Q: What does HSE give for cadmium silicon phosphide chalcopyrite?
A: The computed least direct gap is 1.98 eV and the computed band gap with spin-orbit coupling is 1.97 eV.
Experimentally, it has a smallest direct gap of 2.65 eV (298 K) and a band gap of 2.2 eV (chalcopyrite, 0 K).

Task: estimate the HSE result for langasite-type STGS.
Answer: computed least direct gap 5.90 eV, computed band gap with spin-orbit coupling 5.80 eV, density 5.08 g/cm³ and energy above competing phases -14 meV/atom
In the lab, Sr3Ga3TaSi2O14 (P321) shows a density of 5.12 g/cm³ (langasite type, single crystal, 298 K).

Q: What does r²SCAN+U give for Li4Mn3Fe(BO3)4 in P1?
A: The computed least direct gap is 3.29 eV.

Q: What does r²SCAN+U give for CrFeTeO$_{6}$ in P4$_{2}$nm?
A: The computed least direct gap is 1.67 eV and the computed band gap with spin-orbit coupling is 1.67 eV.

Q: What does HSE give for 2H-tungsten disulphide?
A: The computed least direct gap is 2.24 eV.
Experiment gives it a smallest direct gap of 1.97 eV (spectroscopic ellipsometry).

Q: What does HSE give for barium strontium dysprosium oxide (BaSrDy$_{4}$O$_{8}$) in Pmc2$_{1}$ (remark: 4f levels left out)?
A: The computed least direct gap is 4.90 eV.

Q: What does HSE give for Na3MoN3 in Cc?
A: The computed least direct gap is 2.55 eV, the density is 3.25 g/cm³ and the energy above competing phases is -57 meV/atom.

Q: What does HSE give for magnesium aluminum sulfide (Mg$_{2}$Al$_{2}$S$_{5}$) in P$\bar{3}$m1?
A: The computed least direct gap is 3.16 eV, the density is 2.32 g/cm³ and the energy above competing phases is 25 meV/atom.

Task: estimate the HSE result for NaAgGa2O4 in P-3m1.
Answer: computed least direct gap 4.08 eV

Q: What does HSE give for copper indium gallium selenide (Cu$_{3}$In$_{2}$GaSe$_{6}$) in C2?
A: The computed least direct gap is 1.00 eV, the density is 5.57 g/cm³ and the energy above competing phases is 3 meV/atom.

Task: estimate the PBE0 result for calcio-olivine (C2S).
Answer: computed least direct gap 6.81 eV, density 2.97 g/cm³ and energy above competing phases -35 meV/atom
As measured, it has a density of 2.97 g/cm³ (γ (olivine structure), 293 K).

Task: estimate the r²SCAN+rVV10 result for GaAl2Te3 in C2/m.
Answer: computed least direct gap 1.72 eV

Task: estimate the HSE06+D3 result for Ag2HgSnTe4 in I-42m.
Answer: computed least direct gap 0.38 eV, density 6.75 g/cm³ and energy above competing phases 47 meV/atom

Q: What does HSE give for mercury cadmium telluride (Hg$_{2}$CdTe$_{3}$) in Cc?
A: The computed least direct gap is 0.48 eV.

Q: What does HSE give for CALYO in I4mm?
A: The computed least direct gap is 5.75 eV.

Q: What does HSE06+D3 give for AlZnAsS in R3m?
A: The computed least direct gap is 2.34 eV, the computed band gap with spin-orbit coupling is 2.24 eV, the density is 4.00 g/cm³ and the energy above competing phases is 3 meV/atom.

Q: What does HSE give for magnesium mercury cadmium telluride (MgHg$_{2}$CdTe$_{4}$) in I$\bar{4}$2m?
A: The computed least direct gap is 1.06 eV, the computed band gap with spin-orbit coupling is 0.77 eV, the density is 6.23 g/cm³ and the energy above competing phases is 8 meV/atom.

Q: What does HSE give for barium niobium oxide (Ba$_{4}$Nb$_{2}$O$_{9}$) in P$\bar{6}$2m?
A: The computed least direct gap is 4.92 eV.

Task: estimate the HSE result for double perovskite MnMgLa$_{2}$O$_{6}$.
Answer: computed least direct gap 4.10 eV

Q: What does HSE give for Cu$_{3}$PSe$_{2}$S$_{2}$ in C2?
A: The computed least direct gap is 1.59 eV.

Task: estimate the r²SCAN+U+rVV10 result for Cs4Fe2O5 in C2/c.
Answer: computed least direct gap 2.96 eV

Task: estimate the HSE result for ScInS3 in I41/amd.
Answer: computed least direct gap 2.44 eV

Q: What does HSE06+D3 give for CuSbS3 in P21/c?
A: The computed least direct gap is 1.54 eV, the density is 4.59 g/cm³ and the energy above competing phases is 97 meV/atom.

Q: What does HSE give for Ag2MnGeS4 in I-4?
A: The computed least direct gap is 2.32 eV and the computed band gap with spin-orbit coupling is 2.31 eV.

Q: What does r²SCAN+rVV10 give for SnZnSbP in I2$_{1}$2$_{1}$2$_{1}$?
A: The computed least direct gap is 0.15 eV.

Task: estimate the HSE result for AgGeSiP$_{3}$ in Cc.
Answer: computed least direct gap 0.91 eV

Task: estimate the HSE result for thallium indium disulfide-III.
Answer: computed least direct gap 2.01 eV
In experiments on TlInS2 (monoclinic layered, C2/c), the smallest direct gap is 2.28 eV (300 K, optical measurements).

Q: What does HSE give for Bi2O3 in P-421c?
A: The computed least direct gap is 2.54 eV.
As measured, Bi2O3 (P-421c) has a band gap of 2.58 eV (β, tetragonal).

Task: estimate the r²SCAN+U result for zinc vanadium oxide (Zn$_{2}$V$_{4}$O$_{9}$) in C2/m.
Answer: computed least direct gap 0.47 eV

Task: estimate the HSE result for beta-gallium oxyhydroxide in Pmn2$_{1}$.
Answer: computed least direct gap 5.16 eV and computed band gap with spin-orbit coupling 5.15 eV
When GaO(OH) (α, Pnma) is measured, the optical gap is 5.27 eV (direct allowed transition, sol-gel dip-coated film on quartz, UV-VIS absorption). When GaO(OH) (α, orthorhombic, Pnma) is measured, the optical gap is 5.27 eV (direct allowed, sol-gel film on quartz annealed at 300 C, UV-VIS absorption).

Task: estimate the r²SCANh result for scandium molybdenum nitride (Sc$_{3}$MoN$_{4}$) in P$\bar{1}$.
Answer: computed least direct gap 0.54 eV, density 5.49 g/cm³ and energy above competing phases -16 meV/atom

Task: estimate the HSE result for Na2C2O4 in P21/c.
Answer: computed least direct gap 5.18 eV